## ZIS [I-4, No. 82]
r2SCAN+rVV10 results
theoretical band gap Eg: 2.05 eV
measured: ZnIn2S4 (phase not stated): band gap 2.59 eV

## palladium diphosphide [C2/c, No. 15], ε_biax = +1.5% in the (001) plane
DFT-LDA results
theoretical band gap Eg: 0.27 eV
measured: unstrained PdP2 (C2/c): band gap 0.65 eV

## IPSb2 [P3m1, No. 156]
r2SCAN+rVV10 results
mean density of states in a window of roughly ±0.4 eV centred on EF: 0.410 states/eV per atom

## B1 zinc telluride
PET-OMAD-S (machine-learned potential) results
remark: without LO-TO splitting
top zone-centre optical mode: 85 cm^-1
measured: ZnTe (zinc blende, F-43m): highest zone-centre phonon 177 cm⁻¹ (single crystal, 300 K, off-resonance Raman)

## Ag2CdLi [Fm-3m, No. 225]
DFT (PBEsol) results
cell volume per atom: 16.9 Å³/atom

## rock-salt silver(I) bromide [Fm-3m, No. 225], 1.5 GPa
DFT (PBE) results
cell volume per atom: 24.1 Å³/atom
measured: AgBr (Fm-3m) at ambient pressure: volume 24.04 Å³/atom (diffraction)

## CaPdCoAs2 [I-4m2]
DFT (PBE) results
ΔEf: -0.59 eV atom⁻¹

## ordered Ta5Ge1.5Si1.5 [Fmm2, No. 42]
DFT (PBE) results
ΔEf: -0.46 eV atom⁻¹